Computed values

[r2SCAN] Ra2LaBiO6 (C2/m, #12): static permittivity = 25.7
[PBEsol] Al6C3TeS2 (C2, #5): volume = 16.3 Å³/atom
[HSE06] GaSe2 (P1, #1): theoretical band gap = 1.43 eV
[HSE06] CsCl-type FeAl: theoretical band gap = 0.00 eV; vs lab value: band gap 0 eV (metallic, no gap)
[PBEsol] K2HSBr (P21/m, #11): theoretical band gap = 3.40 eV
[PET-OMat-S (machine-learned potential)] ZrTiAg (I4mm, #107): lowest optical phonon at the zone centre (negative if imaginary) = 114.6 cm⁻¹
[LAK] HfPd2Al (P63/mmc, #194): density of states within about 0.4 eV of the Fermi level = 0.460 states/eV per atom, energy relative to the Fm-3m structure = 16.02 meV/atom
[AM05] Li2YAlSeS3 (Pm, #6): volume = 18.6 Å³/atom
[PET-OMAD-S (machine-learned potential)] BaCu4As2 (Cmmm, #65), external pressure of 10 GPa: lowest optical phonon at the zone centre (negative if imaginary) = 42.24 cm⁻¹
[r2SCAN+SOC] LaCoP (I41md): volume = 18.8 Å³/atom
[mBEEF] InSnSb (P63mc, #186), uniaxial [0001] strain of +2.4%, laterally clamped: density of states within about 0.2 eV of the Fermi level = 0.417 states/eV per atom
[PET-OMAD-S+D3(BJ) (machine-learned potential)] Al4Se3S3 (Cm, #8): lowest optical phonon at the zone centre (negative if imaginary) = 53.69 cm⁻¹